DFT results

[r2SCAN+D3(BJ)-ATM] Ti₃RuAl₂ [P4/mmm]: V/N = 15.2 Å³/atom
[PET-OMat-S (machine-learned potential)] TaAu [Cmcm], in the unit cell of TaPt: lowest optical phonon frequency at Γ (imaginary shown as negative) = 64.97 cm⁻¹
[r2SCAN] Mg5SSe4 [R3m]: V/N = 25.5 Å³/atom
[TASK] CaInGaTe₄ [I4̄]: electron band mass = 0.30 mₑ
[SevenNet-l3i5 (machine-learned potential)] RhNiAl₂ [P4/mmm]: lowest optical phonon frequency at Γ (imaginary shown as negative) = 97.33 cm⁻¹
[optPBE-vdW] FeB-type hafnium monosilicide: V/N = 17.3 Å³/atom [observed: volume = 16.97 Å³/atom (diffraction)]
[DD-r2SCANH] Sr₂CdO₃ [Immm]: calculated smallest direct gap = 4.314 eV
[PBEsol] LaAg₃Al₂ [P6/mmm]: ρ × λ parallel to the c axis = 11.48 10⁻¹⁶ Ω m²
[PET-OMat-S (machine-learned potential)] Ti₄CoP [I422]: elastic stiffness constant C44 = 58.53 GPa, Hill-averaged Poisson ratio = 0.347, longitudinal acoustic velocity (polycrystalline average) = 6.099 km/s, shear sound speed (polycrystalline) = 2.949 km/s, Debye temperature from elastic constants = 403.2 K
[PBEsol] MgScPtAu [F4̄3m]: V/N = 17.2 Å³/atom
[HISS+SOC] Ge₅SSeTe₃ [Cm], (001) in-plane biaxial strain of +2%: calculated energy band gap = 0.49 eV
[HSE06+BSE] coesite (SiO2) [C2/c], +0.5% biaxial strain in the (010) plane: ground-state direct-exciton binding energy = 1.013 eV, BSE refractive index at 589 nm = 1.644 [observed: unstrained SiO2 (coesite, monoclinic, C2/c): refractive index = 1.599 (at 589 nm); unstrained SiO2 (α-quartz, P3121): exciton binding energy = 0.6 eV (single crystal, approximate, absorption edge minus first exciton peak)]
[PBEsol] V₂Fe₃Al [P4/mmm]: net magnetic moment μ = 0.12 μB/atom
[HSE06] molybdenum monophosphide (MoP) [P6̄m2], uniaxial ε_[11̄00] = +2.4%, ε⊥ = 0: lowest optical phonon frequency at Γ (imaginary shown as negative) = 401.3 cm⁻¹
[HSE06] Fr4Na4Te3Se [I4mm] (remark: doubtful: it includes the strain energy of another functional's geometry): alloy formation enthalpy from the P4/nmm parent compounds FrNaTe and FrNaSe = 6.817 meV per atom
[MACE-MPA-0 (machine-learned potential)] Mn₅Rh [P6̄2m] (remark: without LO-TO splitting): highest-frequency Γ mode without LO–TO splitting = 207 cm⁻¹